DFT results

Task: estimate the DFT-r2SCAN result for YSc2AlN4 [Pmmm].
Answer: volume 12 Å³ per atom

Task: estimate the r2SCAN+D3(BJ) result for 1T-PtSe2 [P-3m1] (-1% uniaxial strain along [11-20]).
Answer: volume 21 Å³ per atom
Measurements on unstrained PtSe2 (P-3m1) find a volume of 20.18 Å³/atom (diffraction).

Q: What does rVV10 give for triclinic C12H4I4Se2S4 [P-1] (at 6 GPa)?
A: The volume is 15 Å³ per atom.

Q: What does DFT-HSE06 give for monoclinic Ag1 Al1 Cd1 Te3 [Cm] (+1.6% biaxial strain in the (001) plane)?
A: The volume is 33 Å³ per atom.

Q: What does PET-OMAD-S (machine-learned potential) give for orthorhombic Mo1 Os3 [Pmmn] (+0.75% biaxial strain in the (100) plane)?
A: The volume is 14 Å³ per atom.

Q: What does PET-MAD-S 1.6 (machine-learned potential) give for 21R-SiC [R3m] (at 4 GPa)?
A: The volume is 10 Å³ per atom.
In the lab, SiC (P3m1) at ambient pressure shows a volume of 10.34 Å³/atom (diffraction).

Q: What does PET-OMat-S (machine-learned potential) give for trigonal Au3 Cu1 In3 Ni3 [P3m1]?
A: The volume is 17 Å³ per atom.

Task: estimate the DFT-r2SCAN result for rocksalt ZnSe (at 2 GPa).
Answer: volume 18 Å³ per atom
As measured, ZnSe (F-43m) at ambient pressure has a volume of 22.76 Å³/atom (diffraction).

Task: estimate the PET-OMat-S (machine-learned potential) result for tetragonal Al1 Ni5 Re1 [P4/mmm].
Answer: volume 13 Å³ per atom

Q: What does DFT-PBEsol give for tetragonal Al1 Fe1 Re1 [I4mm]?
A: The volume is 13 Å³ per atom.

Q: What does DFT-r2SCAN give for tetragonal Cl4 Cs2 I2 Te1 [I4/m]?
A: The volume is 38 Å³ per atom.

Task: estimate the DFT-HSE06 result for anti-ThCr2Si2-type Gd2BiO2 (+2% biaxial strain in the (001) plane).
Answer: volume 21 Å³ per atom

Task: estimate the vdW-DF-C09 result for C22H14 [P-1] (at 1 GPa) (remark: doubtful: it relaxed to a cell whose proportions differ from the given one's by over 8%).
Answer: volume 8 Å³ per atom
When C22H14 (P-1) at ambient pressure is measured, the volume is 9.94 Å³/atom (200 K, diffraction).

Task: estimate the MACE-MPA-0 (machine-learned potential) result for monoclinic Fe1 Nb1 Ti3 [C2/m] (at 6 GPa).
Answer: volume 15 Å³ per atom

Task: estimate the rVV10 result for monoclinic C3HClTe3 [P2_1/c].
Answer: volume 23 Å³ per atom

Task: estimate the r2SCAN+D3(BJ)-ATM result for tetragonal ordered Hf0.5Ti0.5Tl2Al3 [I-42m].
Answer: volume 20 Å³ per atom

Task: estimate the GAM result for rhombohedral ordered Mo0.5W0.5B2 [R3m].
Answer: volume 9 Å³ per atom

Q: What does DFT-r2SCAN give for TiHf2NbO8 [Cm]?
A: The volume is 13 Å³ per atom.

Task: estimate the PET-OMat-S (machine-learned potential) result for BiNbO4 [Cmc21].
Answer: volume 15 Å³ per atom
In experiments on BiNbO4 (P-1), the volume is 13.55 Å³/atom (diffraction).

Task: estimate the AM05 result for h-ZrRuP [P-62m].
Answer: volume 15 Å³ per atom

Q: What does r2SCAN+D3(BJ) give for orthorhombic Br1 N1 O1 [Pnma]?
A: The volume is 20 Å³ per atom.

Q: What does rev-vdW-DF2 give for monoclinic Br1 F1 Ge1 [C2/m]?
A: The volume is 24 Å³ per atom.

Q: What does DFT-PBEsol give for orthorhombic Cd2 In1 Na1 S4 [Amm2]?
A: The volume is 26 Å³ per atom.

Q: What does PET-OMat-S (machine-learned potential) give for orthorhombic C1 Cr2 [Pnnm]?
A: The volume is 10 Å³ per atom.